First-principles data

At the DFT (PBEsol) level, Cd6SnS3Se4 [Cm] ((001) in-plane biaxial strain of -2%) shows a V/N of 21.3 Å^3/atom.
At the rev-vdW-DF2 level, TaMo2Se2Te4 [P3m1] shows a V/N of 25.7 Å^3/atom.
Experiment gives unstrained BaVAs2O8 (P21/c) a volume of 13.99 Å³/atom (diffraction). At the r2SCAN meta-GGA level, BaVAs2O8 [C2/m] ((001) in-plane biaxial strain of -0.5%) shows a V/N of 14.3 Å^3/atom.
When Ir (Fm-3m) is measured, the volume is 14.15 Å³/atom (diffraction). According to MACE-MPA-0 (machine-learned potential), iridium (Ir) has a V/N of 14.3 Å^3/atom.
At the SevenNet-l3i5 (machine-learned potential) level, Mo2Co3Al [Cmmm] shows a V/N of 12.8 Å^3/atom.
At the DFT-LDA level, ScPt7 [Fm-3m] shows a V/N of 14.9 Å^3/atom.
At the r2SCAN meta-GGA level, CrBi4Te7 [C2/m] (-0.8% biaxial strain in the (010) plane) shows a V/N of 33.8 Å^3/atom.
At the HSE06+D3(BJ) level, BiSbSe2Te [P3m1] shows a V/N of 28.4 Å^3/atom.